AlPt7Ge2 [I4/mmm]
functional: PBEsol
formation energy: -0.51 eV/atom

AuAgS2 [C2/m]
functional: r2SCAN+SOC
remark: doubtful: it includes the strain energy of another functional's geometry
formation energy: -0.15 eV/atom

Ni2WTi3 [P4/mmm]
functional: r2SCAN
formation energy: -0.23 eV/atom

Ni2RhRu [I-4m2]
functional: r2SCAN
formation energy: 0.07 eV/atom

CoPd2Ni5 [R3m]
functional: AM05
remark: doubtful: it includes the strain energy of another functional's geometry
formation energy: 0.09 eV/atom

NiCuS4 [C2/c], sheet, 1 layer
functional: rVV10
formation energy: -0.14 eV/atom

SnCo2Mn [P4/mmm]
functional: PBEsol
formation energy: -0.03 eV/atom
observed: SnCo2Mn (Fm-3m): formation enthalpy -0.162 eV per atom (give or take 0.029, at 298 K, by direct synthesis calorimetry)

AlGa4Pd [I4/mcm]
functional: HSE06
formation energy: -0.34 eV/atom

Pt2Mo2NbSi6 [Cm]
functional: r2SCAN
formation energy: -0.33 eV/atom

TiSnSe4 [C2/m]
functional: vdW-DF-C09
remark: doubtful: it includes the strain energy of another functional's geometry
formation energy: -0.74 eV/atom

ordered GeS0.25Se0.5Te0.25 [Pm]
functional: r2SCAN+rVV10+SOC
formation energy: -0.17 eV/atom

ordered La2S0.5Se2.5 [Immm]
functional: r2SCAN
formation energy: -2.30 eV/atom